PBEsol run on (11-20) In2Al3As4Sb surface (No. 160), 6.3 Å thin film finished: average nearest-neighbor distance = 2.505 Å, film thickness measured between the outermost atomic centers = 4.963 Å, minimum interatomic distance = 2.429 Å
LDA+SOC run on 3R-WS2, two-dimensional crystal, 2-layer stack (remark: doubtful) finished: ionization energy = 5.49 eV; vs lab value: WS2 (R3m): ionisation energy 5.74 eV (film, 1 layer)